Computed values

* ScGaAl2N4 [Cm], +0.8% biaxial strain in the (010) plane: DFT (PBE) volume 12.0 Å³/atom
* Sc6AlInN8 [P2/m]: DFT (PBE) lattice constant a 5.528 Å, lattice constant b 3.190 Å, lattice constant c 10.48 Å, density 4.784 g/cm³, mean distance to the nearest neighbour 2.215 Å, β of the conventional cell 100.3 °
* Hf3Nb2WN6 [Cmmm], at 20 GPa: PET-MAD-S 1.6 (machine-learned potential) volume 10.3 Å³/atom
* BiNaO2 [R-3m, no. 166]: DFT (PBE) volume 15.6 Å³/atom; vs measured: BiNaO2 (C2/c): volume = 15.60 Å³/atom (diffraction)
* AlScO3 [R3c, no. 161], at 2.5 GPa: DFT (PBEsol) computed band gap 4.76 eV
* RuHfSr2O6 [P4/mmm, no. 123]: DFT (PBE) energy of formation -2.52 eV/atom
* BaCaTi2O6 [Fm-3m], -1.2% biaxial strain in the (001) plane: DFT (PBEsol) energy relative to the unstrained cell 4.478 meV/atom, mean in-plane stress, positive in tension -4.797 GPa
* α-V2O5 [Pmmn], at 2 GPa: PBE+D3(BJ) change in volume -3.738 %
* GaInY2O6 [P-6m2, no. 187], at 4 GPa: DFT (PBEsol) lattice constant a 3.559 Å, lattice constant c 11.70 Å, density 5.930 g/cm³, mean distance to the nearest neighbour 2.042 Å, shortest distance from Y to its first shell of neighbours 2.255 Å, longest distance from Y to its first shell of neighbours 2.274 Å
* B6N5As [Cm, no. 8], at 4 GPa: DFT (PBEsol) volume 7.0 Å³/atom
* ordered W0.5Mo0.5S2 [P-6m2, no. 187]: PBE+D3(BJ) energy of formation -0.98 eV/atom
* V2ScN2I [P-6m2, no. 187]: PET-OMat-S (machine-learned potential) lowest optical phonon at the zone centre (negative if imaginary) 49.00 cm⁻¹